formula & symmetry & case & method & remark & volume [A^3/atom] & observed \\
\hline
ZrSSe & C2/m, No. 12 & uniaxially strained by -0.75% along [010] & GFN1-xTB (tight binding) & doubtful: it relaxed to a cell whose proportions differ from the given one's by over 8% & 23.0 & - \\
AlCNi3 & Pm-3m, No. 221 & - & DFT (PBE) & - & 10.7 & - \\
RhCuAl6 & P-6m2, No. 187 & under an applied pressure of 2.5 GPa & DFT (PBEsol) & - & 14.9 & - \\
Zr4Nb2C3N3 & P-3m1, No. 164 & P-3m1 chemical order, 33% hetero-pairs & PET-OMat-S (machine-learned potential) & - & 12.1 & - \\
TaVTe8 & P422, No. 89 & +3.6% biaxial strain parallel to (110) & DFT (PBE) & - & 31.6 & - \\
ordered MoSe0.5S1.5 & P3m1, No. 156 & - & rev-vdW-DF2 & - & 18.5 & - \\
ZrTi2CrC4 & C2/m, No. 12 & +0.5% biaxial strain parallel to (001) & DFT (PBEsol) & - & 10.3 & - \\
PtPdSi2 & Pmn2_1, No. 31 & uniaxially strained by +2.4% along [100] & SevenNet-0 (machine-learned potential) & - & 15.3 & - \\
L12 LaSn3 & Pm-3m & +1.5% uniaxial strain along [001] & DFT (PBEsol) & - & 26.6 & unstrained LaSn3 (Pm-3m): volume = 27.34 Å³/atom (diffraction) \\
ordered Ga0.75Al0.25Sb & R3m, No. 160 & - & PET-OMAD-S (machine-learned potential) & - & 28.7 & - \\
Ge2SiC & R3m, No. 160 & under an applied pressure of 12 GPa & GFN1-xTB (tight binding) & - & 15.1 & - \\
Ba2BiTaO6 & R-3, No. 148 & - & DFT (PBE) & - & 16.2 & - \\
ordered Ta0.5Nb0.5Co3 & P4/mmm, No. 123 & -1.6% biaxial strain parallel to (001) & DFT (PBEsol) & - & 11.4 & - \\
PtPd2NiSi4 & Pm, No. 6 & -1.5% biaxial strain parallel to (001) & DFT (PBEsol) & - & 13.8 & - \\
H2ZnSO5 & P-1, No. 2 & -3.6% biaxial strain parallel to (100) & DFT (PBEsol) & - & 9.3 & unstrained H2ZnSO5 (C2/c): volume = 9.83 Å³/atom (diffraction) \\
CuIn2Sn2 & C2/c, No. 15 & -0.5% biaxial strain parallel to (100) & SevenNet-l3i5 (machine-learned potential) & - & 24.2 & - \\